Formula	Symmetry	System	Functional	Remark	Calculated least direct gap [eV]	measured
Na2 O7 Ti3	No. 11	-	B3LYP	-	5.05	optical gap = 3.7 eV (pristine, undoped, UV-vis diffuse reflectance)
O11 Pr2 Te4	No. 15	-	DFT (PBEsol)	4f levels left out	3.35	-
In1 K1 O6 Te2	No. 62	-	hybrid DFT (HSE06)	-	4.29	-
Rh2O3	R-3c	on the r2SCAN structure	DD-r2SCANH with spin-orbit coupling	-	1.88	Rh2O3 (III, Pbca): band gap = 1.2 eV
B1 CdO	-	-	r2SCAN+D4	-	1.51	smallest direct gap = 2.3 eV (rock salt)
Cl7 Nb3 Se5	No. 11	-	B3LYP	it relaxed far from the starting structure	2.77	band gap = 1.49 eV (monoclinic, 300 K)
Li2 Mo2 O11 Se2	No. 31	-	rev-vdW-DF2	-	2.40	-
NbI5	P-1	on the r2SCAN+rVV10 structure	QSGW	-	1.79	-
B11 Li6 O22 Rb5	No. 5	-	vdW-DF2	-	4.17	-
γ-CsPbI3	No. 62	geometry from r2SCAN plus rVV10 nonlocal correlation	r2SCAN0	-	3.15	-
wolframite-type InTaO4	-	at the r²SCAN equilibrium geometry	G0W0 from HSE06	-	6.33	-
zinc-blende CdSe	F-43m	-	r2SCAN+D3	-	1.07	band gap = 1.7 eV (sphalerite, 300 K, direct)
vacancy-ordered double perovskite Rb2SnBr6	No. 225	geometry from r2SCAN plus rVV10 nonlocal correlation	r2SCAN0	-	3.17	-
rock-salt RbBr	No. 225	geometry from r2SCAN plus rVV10 nonlocal correlation	DD-r2SCANH with spin-orbit coupling	-	7.38	band gap = 7.2 eV (rock salt, mostly low-temperature values)
Bi2 Nb2 O9 Sr1	No. 36	at the r²SCAN equilibrium geometry	HISS	-	4.18	band gap = 3.43 eV (orthorhombic)
B12 Ga3 I1 K3 S12 Sm1	No. 182	at the r²SCAN equilibrium geometry	G0W0 from r2SCAN	4f levels left out	4.27	optical gap = 2.35 eV (diffuse reflectance)
Pb2MnO4	P-421c	-	optB88-vdW	-	1.47	-
O1 Te1 Th1	No. 129	-	hybrid DFT (HSE06)	it relaxed far from the starting structure	1.42	optical gap = 1.45 eV (at an unstated temperature, by optical absorption, on a single crystal)
LiZnN	F-43m	-	HSEsol	-	2.01	band gap = 1.98 eV (photoacoustic spectroscopy)
GdFeO3	Pnma	-	optB88-vdW	-	0.54	band gap = 2.21 eV (powder, UV-vis absorption)
NaCl-type LuN	-	-	r2SCANh	-	1.55	smallest direct gap = 1.6 eV (optical interband edge)
CaMg2Bi2	P-3m1	-	HSE06, corrected for spin-orbit coupling	-	0.45	-
cubic BaF2	-	-	r2SCAN+rVV10	-	7.41	smallest direct gap = 11.0 eV (far-UV reflectance)
Ba3 O13 V4	No. 15	-	PBE0	-	5.52	-
perovskite BaZrS3	Pnma	on the r2SCAN+rVV10 structure	G0W0 from r2SCAN, plus r2SCAN's shift by spin-orbit coupling	-	2.02	band gap = 1.94 eV (powder)
spinel Fe2GeO4	-	-	r2SCAN+U	-	1.65	optical gap = 2.3 eV (spinel, single crystal, approximate, optical absorption edge)
Au1 I3 Rb1	No. 12	-	AM05	-	0.93	-
scheelite HfGeO4	-	-	rev-vdW-DF2	-	4.22	-
wadeite-type K2Si4O9	-	-	PBE0	-	7.71	-
α-quartz GeO2	-	-	r2SCAN+rVV10	-	4.24	band gap = 6.6 eV (hexagonal, quartz type)
InVO4	Cmcm	-	hybrid DFT (HSE06)	-	4.83	-
sinoite (Si2ON2)	-	-	HSE06+D3	-	6.78	-